Benchmark for NiO (R-3m)

Formation energy. In the lab it is -239.7 kJ/mol, or -1.242 eV/atom (formation enthalpy, powder, 298 K, experimental value from Kubaschewski's thermochemical tables). Calculations give -1.204 eV/atom with r2SCAN, -1.399 eV/atom with SCAN+rVV10, -0.796 eV/atom with LDA, -1.486 eV/atom with HSE06, -0.689 eV/atom with PBEsol, -0.782 eV/atom with BLYP and -0.596 eV/atom with PBE.

Lattice constant a. In the lab it is 4.18 Å (NaCl type, rhombohedrally distorted) and 2.95 Å (2 K, neutron powder diffraction). Calculations give 2.97 Å with PBE and 2.923 Å with PBEsol.

Density. Experiment gives 6.853 g/cm³ (trigonal, 300 K, X-ray density) and 6.79 g/cm³ (trigonal, 296 K, X-ray density). Calculations give 7.093 g/cm³ with PBEsol and 6.738 g/cm³ with PBE.

Longitudinal speed of sound. In the lab it is 6.58 km/s (trigonal, single crystal, 296 K, Hill average from single-crystal constants, ultrasonic pulse). Calculations give 7.204 km/s with PBE+U, 7.469 km/s with PBEsol+U, 5.39 km/s with CHGNet 0.3.0 (machine-learned potential), 6.922 km/s with LDA, 6.787 km/s with PBEsol, 6.726 km/s with PET-OMat-S (machine-learned potential), 6.632 km/s with PBE, 6.378 km/s with SevenNet-l3i5 (machine-learned potential), 6.75 km/s with AM05, 7.409 km/s with MACE-MPA-0 (machine-learned potential), 7.18 km/s with rigid-ion Morse (force field), 6.689 km/s with WC and 7.173 km/s with r2SCAN.

Young's modulus. Experiment gives 231.9 GPa (single crystal, 298 K, Voigt-Reuss-Hill average of measured pseudocubic elastic constants). Calculations give 198.5 GPa with WC, 209.1 GPa with SevenNet-l3i5 (machine-learned potential), 293.1 GPa with MACE-MPA-0 (machine-learned potential), 289.8 GPa with rigid-ion Morse (force field), 201.9 GPa with AM05, 207.6 GPa with PBEsol, 206.3 GPa with LDA, 263.8 GPa with r2SCAN, 111.3 GPa with CHGNet 0.3.0 (machine-learned potential), 298.2 GPa with PBEsol+U, 268.4 GPa with PBE+U, 201.6 GPa with PBE and 230.6 GPa with PET-OMat-S (machine-learned potential).

Shear modulus. Experiment gives 90.5 GPa (trigonal, single crystal, 296 K, Hill average from single-crystal constants, ultrasonic pulse), 89.5 GPa (trigonal, single crystal, 300 K, Hill average from single-crystal constants, ultrasonic pulse) and 90.77 GPa (298 K, Voigt-Reuss-Hill average of measured pseudocubic elastic constants). Calculations give 73.66 GPa with WC, 116.8 GPa with MACE-MPA-0 (machine-learned potential), 101.5 GPa with r2SCAN, 74.77 GPa with AM05, 75.63 GPa with LDA, 105.4 GPa with PBE+U, 40.79 GPa with CHGNet 0.3.0 (machine-learned potential), 89.83 GPa with PET-OMat-S (machine-learned potential), 116.5 GPa with PBEsol+U, 77.14 GPa with PBEsol, 115.9 GPa with rigid-ion Morse (force field), 75.91 GPa with PBE and 81.65 GPa with SevenNet-l3i5 (machine-learned potential).

Transverse speed of sound. In the lab it is 3.651 km/s (trigonal, single crystal, 296 K, Hill average from single-crystal constants, ultrasonic pulse). Calculations give 4.13 km/s with PBEsol+U, 2.49 km/s with CHGNet 0.3.0 (machine-learned potential), 3.243 km/s with AM05, 3.356 km/s with PBE, 3.233 km/s with WC, 3.2 km/s with LDA, 3.696 km/s with PET-OMat-S (machine-learned potential), 4.25 km/s with MACE-MPA-0 (machine-learned potential), 4.145 km/s with rigid-ion Morse (force field), 3.842 km/s with r2SCAN, 3.297 km/s with PBEsol, 3.521 km/s with SevenNet-l3i5 (machine-learned potential) and 4.027 km/s with PBE+U.

Poisson's ratio. In the lab it is 0.278 (trigonal, single crystal, 296 K, Hill average from single-crystal constants, ultrasonic pulse). Calculations give 0.281 with SevenNet-l3i5 (machine-learned potential), 0.345 with WC, 0.271 with PBE+U, 0.299 with r2SCAN, 0.364 with LDA, 0.28 with PBEsol+U, 0.364 with CHGNet 0.3.0 (machine-learned potential), 0.345 with PBEsol, 0.327 with PBE, 0.255 with MACE-MPA-0 (machine-learned potential), 0.284 with PET-OMat-S (machine-learned potential), 0.25 with rigid-ion Morse (force field) and 0.35 with AM05.

Lattice constant c. Measurements give 7.212 Å (2 K, neutron powder diffraction). Calculations give 7.227 Å with PBE and 7.089 Å with PBEsol.